First-principles data

Formula; Symmetry; Functional; Average volume per atom [Å³/atom]; expt.
tetragonal strontium hexafluorophosphate; P-4m2; r2SCAN+rVV10; 13.6; -
monoclinic PdCuP2O7; C2/c; r2SCAN; 12.2; -
CrVO4-type InPO4; Cmcm; r2SCAN; 12.2; volume = 11.75 Å³/atom (diffraction)
monoclinic MnGe2F6; P21/c; r2SCAN+U; 16.6; -
monoclinic Ti7Al2O15; C2/m; r2SCAN+U; 10.5; volume = 10.13 Å³/atom (diffraction)
cubic AuBa2As; Fm-3m; r2SCAN+rVV10; 31.0; -
monoclinic RuAsTe; P21/c; r2SCAN; 19.9; -
tetragonal AlCuGeTe4; I-4; r2SCAN+rVV10; 29.1; -
orthorhombic Zn2SeO3F2; Pnma; r2SCAN; 12.0; volume = 12.00 Å³/atom (153 K, diffraction)
rhombohedral SnHfO3; R-3; r2SCAN+rVV10; 17.0; -
trigonal PtNa2C2; P-3m1; r2SCAN; 18.1; -
trigonal Ga5MnLa3O14; P321; r2SCAN+U; 12.9; -